Computed values

We ran HSE06 on rhombohedral ordered Sn0.4Si0.6 [R-3m, rhombohedral] (remark: doubtful: it includes the strain energy of another functional's geometry) and found that its formation energy from the elements is 0.15 eV atom⁻¹.
We ran RPA@r²SCAN on rhombohedral ordered TiPtGe0.5Si0.5 [R3m, rhombohedral] and found that its formation energy from the elements is -0.89 eV atom⁻¹.
We ran r²SCAN+D3(BJ) on antifluorite Mg2Ge [Fm-3m, cubic] and found that its formation energy from the elements is -0.35 eV atom⁻¹. Experimentally, it has a formation enthalpy of -103 kJ/mol (least negative of the published measurements).
We ran r2SCAN on monoclinic MgPbCdSnTe4 [P2/m, monoclinic] and found that its formation energy from the elements is -0.52 eV atom⁻¹.
When orthorhombic K3AuO2 [Ibam, orthorhombic] is calculated with HSE06, the formation energy from the elements is -0.95 eV atom⁻¹.
When Hf3TiCN3 [Pmm2] is calculated with optB88-vdW (remark: doubtful: it includes the strain energy of another functional's geometry), the formation energy from the elements is -1.86 eV atom⁻¹.
We ran HSE06 on Ti4AsSiN2 [P-6m2] and found that its formation energy from the elements is -1.31 eV atom⁻¹.
We ran LDA on tetragonal Li2TlAsS4 [I-42m, tetragonal] and found that its formation energy from the elements is -0.81 eV atom⁻¹.
When trigonal Ti4SnS5Se5 [P3m1, trigonal] is calculated with HSE06 (remark: doubtful: it includes the strain energy of another functional's geometry), the formation energy from the elements is -1.15 eV atom⁻¹.
We ran r²SCAN+rVV10 on MnMo3S8 [R-3m] and found that its formation energy from the elements is -0.75 eV atom⁻¹.
We ran HSE06 on orthorhombic YRuCu [Imma, orthorhombic] and found that its formation energy from the elements is -0.30 eV atom⁻¹.
When Al3GaSnAs2Se [Cm] is calculated with HSE06, the formation energy from the elements is -0.42 eV atom⁻¹.